| Compound | Space group | System | Method | Result | expt. |
|---|---|---|---|---|---|
| tetragonal CuInSiTe4 | I-4 | - | HSE | volume per atom 31.9 A^3/atom | - |
| orthorhombic Rb2WSe4 | Pnma | - | r2SCAN+rVV10 | B0 18 GPa | - |
| hexagonal InGaO3 | - | - | DD-r2SCANH with spin-orbit coupling | smallest vertical gap relative to the band gap Eg, both from DD-r2SCANH 0.22 eV | - |
| anti-CdI2-type Ti2O | - | - | Meep, on r2SCAN+D4 | wire-grid extinction ratio (ER) at λ = 193 nm 6.1 dB; transmittance of the wire-grid polariser at a wavelength of 193 nm 21 % | - |
| orthorhombic Sc5Ga2O2(011) surface | Imma | - | r²SCAN | surface energy γ 1.19 J/m^2 | - |
| orthorhombic Mg4CdSe5(010) surface | Cmc21 | - | r²SCAN | surface energy γ 0.46 J/m^2 | - |
| orthorhombic MgGe2O5 | Cmcm | - | r²SCAN | B0 188 GPa | - |
| tetragonal La4GeTe3 | I4/mmm | spin-orbit: if heavy | Ziman's formula (on r2SCAN's electron-phonon coupling, with PBEsol's spin-orbit correction) | temperature coefficient of the phonon-limited resistivity at 300 K (r2SCAN, with any spin-orbit correction) 0.347 % per K | - |
| orthorhombic LaInO3 | Pnma | - | HSE | computed energy band gap 4.39 eV | - |
| tetragonal LaCuOSe | P4/nmm | - | r²SCAN | modulus of rigidity 33 GPa; elastic modulus (E) 88 GPa | - |
| CdSb-type ZnAs | - | - | HSE | κL along the highest-κL direction (BTE, HSE06, 300 K) 3.45 W/m-K | - |
| MgVO3 | Cmcm | - | r2SCAN+U with independent particles and r2SCAN+U's gap, where absorption reaches 1 per μm | absorption onset (α = 1 μm⁻¹) 2.64 eV | - |
| SrSn3O4 | P-62c | - | HSEsol | computed energy band gap 2.19 eV | - |
| CaAl2O4 | P21/m | - | B3LYP | total magnetic moment per atom 0.00 μB per atom | - |
| trigonal PrPa2O6(01-11) surface | P-3m1 | - | r²SCAN | workfunction 2.94 eV | - |
| monoclinic PbZrO4 | P2/c | - | r²SCAN | volume per atom 13.1 A^3/atom | - |
| trigonal LiHf3Te6 | P-3m1 | - | the Boltzmann equation for a metal (r2SCAN, scaled by Ziman's formula, with PBEsol's spin-orbit correction) | phonon contribution to the resistivity at 77 K from Ziman's formula with the r2SCAN functional and any spin-orbit coupling (SOC) correction 29.83 μΩ cm | - |
| triclinic ZnMoO4(01-1) surface | P-1 | - | r²SCAN | surface energy γ 0.31 J/m^2 | - |
| rhombohedral Lu2(CN2)3 | R32 | - | r2SCAN+rVV10 | B0 91 GPa | - |
| AcIn5 | P4/mmm | - | r²SCAN | volume per atom 28.4 A^3/atom | - |
| RhSbSe | P213 | - | Boltzmann equation in r2SCAN+rVV10 | relative coherence contribution to the lattice thermal conductivity at 300 K (BTE, r2SCAN) 0.71 %; lattice thermal conductivity anisotropy ratio κ_max/κ_min at 300 K (BTE, r2SCAN) 1.00; lattice thermal conductivity along the least conductive direction at 300 K (BTE, r2SCAN) 18.15 W/m-K; r2SCAN Boltzmann-equation mean phonon linewidth relative to frequency at 300 K 0.23 %; average lattice thermal conductivity at 300 K (r2SCAN+rVV10) 18.2 W/m-K | - |
| orthorhombic Tm5Sb2 | Cmcm | - | r2SCAN, with independent particles | thin-film extinction coefficient (k) at λ = 365 nm 2.00; optical constant n of the film at a wavelength of 365 nm 2.68 | - |
| tetragonal Sc5Pt2Pb | I4/mcm | no spin | r²SCAN | volume per atom 21.5 A^3/atom | - |
| Cu2Te3 | C2/m | - | rev-vdW-DF2 | total magnetic moment per atom 0.00 μB per atom | - |
| Sr2Cd6In | P-3m1 | - | r²SCAN | B0 42 GPa | - |
| AsHS2 | Pna21 | - | GGA-PBEsol | B0 14 GPa | - |
| trigonal LiZnInF6 | P321 | - | r²SCAN | maximum directional lattice thermal conductivity at 300 K from the Boltzmann transport equation with r2SCAN 1.93 W/m-K | - |
| tetragonal BaMgSi | P4/nmm | - | r²SCAN | volume per atom 28.3 A^3/atom | volume = 27.88 Å³/atom (diffraction) |
| ZnMnGa4Se8 | P-4 | - | r2SCAN+rVV10 | ΔEf -0.77 eV per atom | - |
| DySF | P4/nmm | - | r2SCAN+rVV10 | volume per atom 15.9 A^3/atom | - |
| ErCdGa | P-62m | - | r2SCAN, from the optical spectrum | ωp,intra 1.79 eV | - |
| orthorhombic Cd4TeSe3 | Pmm2 | - | AMSET without the carriers' screening of phonons (r2SCAN's bands fitted to HSE06's, with spin-orbit coupling) | ratio of POP to total scattering rate for electrons in the pristine crystal at T = 300 K 97 %; best-to-worst-axis S²σ ratio at 300 K from AMSET, at the electron concentration that maximizes the best-axis S²σ 1.0; maximum n-type power factor along the best axis at 300 K (AMSET) 2.7 μW/(cm K²); σ (AMSET, ne = 10¹⁹ cm⁻³, T = 300 K) 399 S/cm; μe (n = 10¹⁹ cm⁻³, 300 K, AMSET) 249 cm² V⁻¹ s⁻¹ | - |